Simulation summary

At the PBE level, the (010) Zn2MgO3 surface (space group Imm2) (thickness t = 9.8 Å) shows an electron affinity of 4.4 eV.

At the PBE level, the (010) SiGe surface (space group Amm2) (d_slab = 13.9 Å, hydrogen termination) shows an electron affinity of 3.5 eV.

At the LDA level, the (11-20) ferroelectric lithium metatantalate surface (thickness t = 5.2 Å) shows an electron affinity of 2.8 eV.

Experiment gives GeSe (Pnma) an electron affinity of 4.27 eV (ionisation energy less the band gap). At the PBE0@PBE level, a two-dimensional crystal of orthorhombic germanium monoselenide (4-layer) shows an electron affinity of 3.2 eV.

At the PBE+D3(BJ) level, a sheet of Sn2S3Se (space group Pmc21) (1 layer) (remark: doubtful) shows an electron affinity of 5.1 eV.

According to HSE06@PBE, a two-dimensional crystal of indium(II) sulfide (InS) (space group R3m) (2-layer) has an electron affinity of 4.5 eV.

At the PBE level, a sheet of Hf2SnS6 shows an electron affinity of 5.5 eV.

At the LDA level, a two-dimensional crystal of 3R-tungsten disulphide (1L nanosheet) shows an electron affinity of 4.0 eV.

According to r²SCAN+rVV10, a (10-10) film of Sc2AlN3 (about 8 Å thick ({211} on the underlying cubic axes), with Lu for the outermost Sc) has an electron affinity of 2.9 eV.

At the TPSS level, the (111) cubic cesium hexaiodozirconate surface (thickness t = 6.7 Å) shows an electron affinity of 3.7 eV.

According to HSE06@PBE, a (11-20)-cut slab of Zn3CdS4 (thickness t ≈ 8 Å (ordered-cell indices)) has an electron affinity of 3.7 eV.

At the HSE06@PBE level, the (11-20) surface of NaSnN (space group P63mc) (6.6 Å film) shows an electron affinity of 2.5 eV.

At the PBE level, the (010) TiZrS4 surface (space group P21/m) (thickness t = 3.7 Å) shows an electron affinity of 5.0 eV.

At the PBEsol level, the (100) face of thorium oxide sulfide (ThOS) (space group P4/nmm) (thickness t = 5.9 Å) shows an electron affinity of 3.0 eV.

According to PBE, the (11-20) ZnCdSeTe surface (space group R3m) (thickness t = 10.5 Å) has an electron affinity of 3.8 eV.

Experimentally, Cs2O (R-3m) has an electron affinity of 0.6 eV (n-type). At the BLYP level, the (11-20) anti-CdCl2-type cesium monoxide surface (space group R-3m) (thickness t = 6.2 Å) shows an electron affinity of 0.5 eV.